Computed values

formula	space group	case	theory	remark	result	observed
α-WSnO4	-	+3.6% shear strain between [010] and [001]	DFT (PBEsol)	-	CBM effective mass 1.63 m₀	-
MgSc3C	Cmmm	-	DFT (PBEsol)	-	formation enthalpy -0.33 eV per atom	-
cadmium diarsenide	I4122	-1% biaxial strain in the (110) plane	DFT (PBEsol)	-	threshold energy for strong absorption (10 per micrometer) 1.564 eV; power reflection coefficient at 589 nm 51.05 %; real part of the complex refractive index at 589 nm 5.350; 589 nm extinction coefficient 1.842; real part of the complex refractive index at 193 nm 1.141; 193 nm extinction coefficient 2.251	-
ScIrFeB2	I-4m2	-	MACE-MPA-0 (machine-learned potential)	-	mean atomic volume 11.4 A^3/atom	-
Sn2TeSe	P-6m2	-	HSE06 hybrid DFT	-	average DOS within approximately ±0.2 eV of the Fermi level 0.107 states/eV per atom	-
Ga5Al2P3Sb4	R3m	-	SevenNet-0 (machine-learned potential)	without LO-TO splitting	ω_max(Γ) 407 cm^-1	-
GaAl6P4As3	R3m	-	DFT (PBEsol)	-	harmonic average of the effective mass of holes over crystal directions 0.328 m₀	-
Mg4ZrAg5	P4/mmm	-	DFT (PBEsol)	-	formation enthalpy -0.21 eV per atom	-
NbPd	P4/mmm	-	DFT-LDA	-	formation enthalpy -0.36 eV per atom	-
KLiInAs	R3m	-	MACE-MPA-0 (machine-learned potential)	-	formation enthalpy -0.41 eV per atom	-
RbKZnS	F-43m	-	DFT (PBEsol)	doubtful	Poisson's ratio from the Hill-averaged bulk and shear moduli 0.286; speed of sound (shear waves, polycrystal) 1.756 km/s; elastic Debye temperature θ_D 189.2 K	-
YCuF6	R-3	-	HSE06 hybrid DFT	doubtful: it relaxed to a cell whose proportions differ from the given one's by over 8%	harmonic average of the effective mass of holes over crystal directions 1.962 m₀; max. atomic spin moment m_s 1.274 Bohr magnetons	-
La3Au2	P4/mbm	-	HSE06 hybrid DFT	-	lowest optical phonon frequency at Γ (imaginary shown as negative) 11.88 cm^-1	-
calcium hydride	Fm-3m	-0.5% biaxial strain in the (001) plane	HSE06 hybrid DFT	-	crystallographic density D_x 1.764 g/cc; average nearest-neighbor distance ⟨d_NN⟩ 2.343 angstrom; shortest center-to-vertex distance in the Ca coordination polyhedron 2.343 angstrom; d_max from Ca to its first coordination shell 2.343 angstrom; ε_⊥ (normal to the (001) plane) 0.186 %	unstrained CaH2 (Pnma): density 1.9 g/cm³ (298 K)
monoclinic KO3Cl	P21/m	-	DFT (PBEsol)	-	formation enthalpy -0.85 eV per atom	formation enthalpy -397.7 kJ/mol (298.15 K, National Bureau of Standards evaluation of thermochemical measurements)
Cd2Mg4S5Se	P3m1	+3% shear strain between [11-20] and [0001]	DFT (PBEsol)	-	CBM effective mass 0.21 m₀	-
CoNi3Sn2	P-3m1	-1.2% biaxial strain in the (0001) plane	PET-OMat-S (machine-learned potential)	-	mean atomic volume 13.6 A^3/atom	-
BaCu2GeS4	I222	-	r2SCAN meta-GGA	-	mean atomic volume 23.0 A^3/atom	BaCu2GeS4 (P31): volume 21.65 Å³/atom (diffraction)
Rh3AgCu2Al2	Pmmm	+1.6% uniaxial strain along [010]	SevenNet-0 (machine-learned potential)	-	mean atomic volume 13.8 A^3/atom	-
scandium oxide	P63/mmc	-	LC-ωPBE	-	theoretical band gap E_g 10.20 eV	Sc2O3 (bixbyite, Ia-3): band gap 6.3 eV
CrFe3	P63/mmc	-	r2SCAN+SOC	doubtful	net magnetization 0.96 μB per atom	-
C12H11Cl3CoN6	P-1	at 1 GPa	RS-DDH	-	max. atomic spin moment m_s 2.564 Bohr magnetons	-
Cu2NiO2	C2/c	spins parallel	LDA+U	-	net magnetization 0.40 μB per atom	-
Co6IrGe4	P3m1	-	HSE06 hybrid DFT	-	theoretical band gap E_g 0.00 eV	-
Pb2FeH6	Fm-3m	-	PBEsol+DMFT	-	max. long-lived d moment (PM state) 0.010 Bohr magnetons; largest instantaneous d-electron local moment 1.452 Bohr magnetons	-
AgHgInTe3	Cc	-	DFT (PBEsol)	-	formation enthalpy -0.19 eV per atom	-
K4ZnAsP	R3m	-	r2SCAN meta-GGA	doubtful	harmonic average of the effective mass of holes over crystal directions 2.435 m₀	-
alpha-cristobalite silica	P41212	-	DFT (PBEsol)	-	theoretical band gap E_g 5.55 eV	SiO2 (phase not stated): band gap 9.0 eV (300 K)
In2CdTe2	P21/m	-	HSE06 hybrid DFT	doubtful: it includes the strain energy of another functional's geometry	formation enthalpy -0.22 eV per atom	-
titanium disulfide	-	isolated sheet, on the lattice of HfS2	rev-vdW-DF2	-	E_vac − E_VBM 6.53 eV	-
SnSi4O9	C2	-	HSE06 hybrid DFT	-	mean atomic volume 11.2 A^3/atom	-
PdNb2Te6	-	isolated sheet	DFT (PBEsol)	-	theoretical band gap E_g 0.00 eV	-